Computed values

DFT-PBEsol predicts that CrW3C2N2 [Fmm2] (-1.2% biaxial strain in the (001) plane) has a cell volume per atom of 9.5 Å^3/atom. rev-vdW-DF2 gives SnBr4 [P21/c] a cell volume per atom of 36.4 Å^3/atom. Experimentally, it has a volume of 38.96 Å³/atom (diffraction). DFT-PBEsol predicts that Sn3GeO8 [Pmmm, no. 47] (-0.5% biaxial strain in the (001) plane) has a cell volume per atom of 11.4 Å^3/atom. PET-OMAD-S (machine-learned potential) gives Pb4SnSe5 [I4/mmm, no. 139] (+2% biaxial strain in the (001) plane) a cell volume per atom of 29.1 Å^3/atom. DFT-PBEsol predicts that Sc2YN3 [P-3m1, no. 164] (-0.5% biaxial strain in the (0001) plane) has a cell volume per atom of 12.1 Å^3/atom. PET-OMat-S (machine-learned potential) predicts that Al5Cl9 [R-3c, no. 167] (at 6 GPa) has a cell volume per atom of 20.6 Å^3/atom. DFT-PBE gives Hf2Ti2C3N [R3m] a cell volume per atom of 11.2 Å^3/atom. rVV10 predicts that delta′-NbN [P63/mmc] has a cell volume per atom of 11.0 Å^3/atom. When it is measured, the volume is 10.55 Å³/atom (diffraction). DFT-PBEsol gives Mg3Zn3W2N8 [Pm] (+3% biaxial strain in the (001) plane) a cell volume per atom of 12.9 Å^3/atom. DFT-PBEsol predicts that IrPt [R-3m, no. 166] (-1.5% biaxial strain in the (10-10) plane) has a cell volume per atom of 14.3 Å^3/atom. DFT-PBE predicts that Cu2FeSnSe4 [Fmm2, no. 42] (-0.8% biaxial strain in the (100) plane) has a cell volume per atom of 23.4 Å^3/atom. DFT-PBE predicts that Sn7Ge3C2 [P3m1] has a cell volume per atom of 28.7 Å^3/atom. MACE-MPA-0 (machine-learned potential) gives EuCo2Si2 [I4/mmm, no. 139] (-2% biaxial strain in the (001) plane) a cell volume per atom of 15.4 Å^3/atom. DFT-PBE predicts that CuIn2Se3Br [P1, no. 1] (+1% uniaxial strain along [100]) has a cell volume per atom of 29.6 Å^3/atom. SevenNet-l3i5 (machine-learned potential) gives Pb2Ti2N3F3 [Pmmm, no. 47] a cell volume per atom of 13.4 Å^3/atom. DFT (LDA) gives Ba2ZrTiO6 [Fm-3m, no. 225] a cell volume per atom of 13.2 Å^3/atom. DFT-PBE gives NaNbO3 [R3m, no. 160] a cell volume per atom of 12.8 Å^3/atom. Experiment gives NaNbO3 (Pbcm) a volume of 11.92 Å³/atom (diffraction). optB88-vdW gives NbCl4 [C2/m, no. 12] (at 0.5 GPa) a cell volume per atom of 24.0 Å^3/atom. Experimentally, NbCl4 (C2/m) at ambient pressure has a volume of 24.57 Å³/atom (diffraction). DFT (LDA) gives TaSF2 [P4/mmm, no. 123] (+2% biaxial strain in the (001) plane) a cell volume per atom of 19.3 Å^3/atom. revPBE+D3(BJ) gives B1 InSb a cell volume per atom of 27.5 Å^3/atom. As measured, InSb (F-43m) has a volume of 33.98 Å³/atom (diffraction). DFT-PBE predicts that GaAl2P2As [Imm2, no. 44] has a cell volume per atom of 21.7 Å^3/atom. CHGNet 0.3.0 (machine-learned potential) gives Pt2MnGa [Fm-3m, no. 225] a cell volume per atom of 15.1 Å^3/atom. SevenNet-l3i5 (machine-learned potential) predicts that LiCdH2 [P4/mmm] has a cell volume per atom of 11.1 Å^3/atom. AM05 gives Au2BiScO4 [P-3m1, no. 164] (+0.75% biaxial strain in the (0001) plane) a cell volume per atom of 16.1 Å^3/atom. PET-OMat-S (machine-learned potential) predicts that RbKCuBr4 [I-4m2] has a cell volume per atom of 39.7 Å^3/atom. PET-MAD-S 1.6 (machine-learned potential) gives HfNbN2 [P2/m, no. 10] a cell volume per atom of 11.2 Å^3/atom. DFT-PBE predicts that CaCrCl5 [C2/c, no. 15] has a cell volume per atom of 24.2 Å^3/atom. rigid-ion Morse (force field) gives Zr2GeSiO8 [I-4, no. 82] a cell volume per atom of 10.2 Å^3/atom. PET-OMat-S (machine-learned potential) gives HfZrNb4N6 [C2/m, no. 12] a cell volume per atom of 11.4 Å^3/atom. DFT-PBE predicts that Ga3AlN2P2 [P3m1, no. 156] has a cell volume per atom of 16.1 Å^3/atom. DFT-PBEsol gives MnFeTe2 [P-3m1, no. 164] (+1% biaxial strain in the (0001) plane) a cell volume per atom of 18.9 Å^3/atom. DFT-PBE predicts that TlPbI2Br [P4/mmm, no. 123] (at 6 GPa) has a cell volume per atom of 38.6 Å^3/atom.